Computed values

compound, space group, case, theory, remark, result, expt.
BiF3, Cmcm, -, PBEsol+D3(BJ), -, volume per atom 13.2 Å³ per atom, "BiF3 (Fm-3m): volume = 12.09 Å³/atom (295 K, diffraction)"
Cr2Mn, "Cmcm, no. 63", "(010) biaxial strain, ε = -0.8%", PBEsol+DMFT, -, largest lasting magnetic moment of any d shell in the paramagnetic regime 0.418 μ_B; maximum instantaneous local moment of a d shell 1.995 μ_B; m*/m_band 1.378, -
SnBiSe3, "R-3, no. 148", -, r2SCAN+rVV10, doubtful: the gap is so narrow that the bands may be inverted, harmonic average of the effective mass of holes over crystal directions 0.238 m₀, -
Cd3Zn2SeS3Te, "Cm, no. 8", -, Stillinger-Weber (force field), -, volume per atom 24.9 Å³ per atom, -
AlB3N4, "P-4m2, no. 115", -, evGW0@r2SCAN, -, calculated E_gap 5.01 eV, -
Ta2Mn3Be, "R-3m, no. 166", -, HSE06, -, elastic constant C33 390.2 GPa; elastic constant C44 72.13 GPa; Poisson's ratio from the Hill-averaged bulk and shear moduli 0.356; longitudinal sound speed in the polycrystalline material 5.542 km s⁻¹; transverse sound velocity vt of the polycrystalline aggregate 2.618 km s⁻¹; Debye temperature from elastic constants 379.7 K, -
SrPbO2, "Pmc21, no. 26", -, mBJ, -, electron effective mass 0.42 m₀, -
LaCuP, "P63/mmc, no. 194", -, SevenNet-0 (machine-learned potential), -, VRH shear modulus G 23.24 GPa; E_Hill 63.74 GPa; elastic constant C11 119.5 GPa; elastic constant C12 69.63 GPa; elastic constant C13 64.08 GPa; elastic constant C33 110.1 GPa, -
cesium sodium iron chloride double perovskite, -, "+0.75% shear, axes [001] and [110]", HSE06, without LO-TO splitting, highest-frequency Γ mode without LO–TO splitting 286 cm-1, "unstrained Cs2NaFeCl6 (Fm-3m): highest zone-centre phonon = 299.7 cm⁻¹ (single crystal, 110 K, polarised Raman scattering)"
SnSiGe2, Pm, -, r²SCAN, -, volume per atom 25.0 Å³ per atom, -
aluminium monoxycarbide, "R-3m, no. 166", under 6 GPa pressure, PET-OMAD-S+D3(BJ) (machine-learned potential), -, volume per atom 9.5 Å³ per atom, -
In2GaSb3, "P3m1, no. 156", -, PBEsol, -, "lowest optical phonon frequency at Γ (imaginary shown as negative) 30.22 cm-1; κl,avg (300 K) 10.26 W/mK; κL (⊥ c, 300 K) 10.44 W/mK; κph ∥ c at 300 K 9.898 W/mK; Tr(κL)/3 at 300 K with zero isotopic mass variance 10.34 W/mK", -
stannic oxide, "C2/m, no. 12", -, rigid-ion Morse (force field), -, volume per atom 13.7 Å³ per atom, SnO2 (P42/mnm): volume = 11.97 Å³/atom (diffraction)
carbon, "R-3m, no. 166", +3.6% [0001] uniaxial strain, rVV10, -, volume per atom 9.4 Å³ per atom, "unstrained C (Fd-3m): volume = 5.67 Å³/atom (293 K, diffraction)"
Ba3SrZnAu, "Pmm2, no. 25", -, PBEsol, doubtful: the cell and its end members may not have kept one structure, ΔE_mix vs. P4/mmm Sr4ZnAu and P4/mmm Ba4ZnAu -1.988 meV/atom, -
SrCaCuGa, Amm2, on the lattice of SrCaPdGa, HSE06, -, electronic density of states near the Fermi level (within about 0.2 eV) 0.640 states/eV per atom; mean Fermi speed 4.869 10⁵ m/s, -
rock-salt zinc(II) oxide, -, -0.5% [001] uniaxial strain, AM05, -, lowest optical phonon frequency at Γ (imaginary shown as negative) 212.3 cm-1, -
CaC2N2Se2, "C2/c, no. 15", +3.6% [010] uniaxial strain, PET-OMat-S (machine-learned potential), without LO-TO splitting, highest-frequency Γ mode without LO–TO splitting 2056 cm-1, -
ordered Zn0.5Cd0.5Te, "P-4m2, no. 115", -, PBEsol, -, "κl,avg (300 K) 6.172 W/mK; κL (⊥ c, 300 K) 6.412 W/mK; Tr(κL)/3 at 300 K with zero isotopic mass variance 6.319 W/mK", "Zn0.5Cd0.5Te (alloy, F-43m): thermal conductivity = 2.473 W/(m K) (295 K, photopyroelectric diffusivity and effusivity)"
HfTiSi, "P4/nmm, no. 129", +0.8% [110] uniaxial strain, r²SCAN, without LO-TO splitting, highest-frequency Γ mode without LO–TO splitting 363 cm-1, -
CaCd2ZnTe4, R3m, -, AM05, -, harmonic average of the effective mass of holes over crystal directions 0.390 m₀, -
Fr5HF4, "I4/m, no. 87", -, PBEsol, -, harmonic average of the effective mass of holes over crystal directions 1.271 m₀; VRH shear modulus G 9.53 GPa; E_Hill 24.76 GPa; elastic constant C11 38.26 GPa; elastic constant C12 13.57 GPa, -
V3W, "Cmcm, no. 63", -, MS-B86bl, -, electronic density of states near the Fermi level (within about 0.2 eV) 1.337 states/eV per atom, -
Co2Ni2GeSi, "P4mm, no. 99", -, PBEsol, -, lowest optical phonon frequency at Γ (imaginary shown as negative) 111.1 cm-1, -
In, I4/mmm, -1.5% biaxial strain in the (100) plane, r2SCAN+SOC, doubtful, strain energy per atom 2.798 meV/atom, -
AgZn2I5, "P1, no. 1", -, DSH, -, calculated E_gap 4.49 eV, -
Ba2SrNBi, P4/mmm, -, optPBE-vdW, -, lowest optical phonon frequency at Γ (imaginary shown as negative) 16.40 cm-1, -
ScPtLi2, "P4/mmm, no. 123", under 10 GPa pressure, HSE06, -, volume per atom 15.0 Å³ per atom, -
Cr4Se5S3, Cm, -, LDA, doubtful: it includes the strain energy of another functional's geometry, enthalpy of formation -0.61 eV per atom, -
V2CSn, "P63/mmc, no. 194", using the V2CGe cell parameters, LDA, -, electronic density of states near the Fermi level (within about 0.2 eV) 0.612 states/eV per atom, -
HfPd5, "P2/m, no. 10", -, PET-MAD-S 1.6 (machine-learned potential), -, volume per atom 15.7 Å³ per atom, -
MoRu2RhAl2, "P4mm, no. 99", -, SOGGA, -, electronic density of states near the Fermi level (within about 0.2 eV) 0.559 states/eV per atom, -